Computed values

According to HSE06, on the structure from r2SCAN, of the electrons alone, at long wavelengths, triclinic Mn<sub>4</sub>O<sub>7</sub> (space group No. 2) has a n of 2.544 and a birefringence δ of 0.365.
According to r2SCAN, harmonic, hexagonal Ti<sub>10</sub>Ge<sub>3</sub>As<sub>3</sub> (space group No. 189) has a minimum optical phonon frequency at q = 0 (r2SCAN, imaginary given as negative) of 100 cm⁻¹, a r2SCAN wavenumber of the highest optical mode at Γ excluding the non-analytical term of 374 cm⁻¹, a lowest r2SCAN phonon frequency at zone-boundary points q = G/2 (negative if imaginary) of 51 cm⁻¹, a r²SCAN minimum phonon frequency (negative if imaginary, otherwise set to 0) of 0 cm⁻¹, an upper limit of the r2SCAN phonon spectrum of 374 cm⁻¹ and an avg. phonon freq. (DFT, r2SCAN) of 214 cm⁻¹.
According to r2SCAN+rVV10, CuGaGeS4 (space group I-4) has a modulus of elasticity in shear of 35 GPa and a modulus of elasticity in tension of 86 GPa.
At the r2SCAN+rVV10 level, orthorhombic CaAuGa (space group No. 62) shows a total magnetic moment per atom of 0.00 Bohr magnetons per atom.
Experiment gives NaMgBO3 (C2/c) a volume of 10.02 Å³/atom (295 K, diffraction). According to r2SCAN, monoclinic NaMgBO<sub>3</sub> (space group No. 15) has a V/N of 9.9 A^3/atom.
At the PBEsol level, tetragonal Ti<sub>3</sub>Ni<sub>13</sub> (space group No. 123) shows a modulus of elasticity in shear of 104 GPa and a modulus of elasticity in tension of 269 GPa.
At the r2SCAN+rVV10 level, orthorhombic La<sub>4</sub>Pt<sub>3</sub>Te (space group No. 63) shows a V/N of 27.2 A^3/atom.
According to r2SCAN, 6H-strontium manganese trioxide has a formation enthalpy of -2.62 eV atom⁻¹.
At the r2SCAN level, monoclinic Ga<sub>2</sub>AlAsTe<sub>3</sub> (space group No. 8) shows a total magnetic moment per atom of 0.00 Bohr magnetons per atom.
According to PBEsol, the (11-20) hexagonal NbCrSi surface (space group No. 189) (NM calculation) has a γ<sub>surf</sub> of 3.19 J m-2.
At the r2SCAN level, orthorhombic NiSbO<sub>4</sub> (space group No. 65) shows a highest magnetic moment on any atom of 1.00 μB, a J<sub>s</sub> of 0.19 T, an unsigned degree of spin polarisation at E<sub>F</sub> of 100 % and an energy change from FM to the most stable non-FM ordering of 13 meV per magnetic atom.
At the r2SCAN+rVV10 level, ScSbTe3 (space group R3m) shows a calculated density of 5.83 g cm⁻³, an energy above the convex hull of competing phases of 17 meV atom⁻¹ and a cohesive energy (E<sub>coh</sub>) of 3.65 eV atom⁻¹.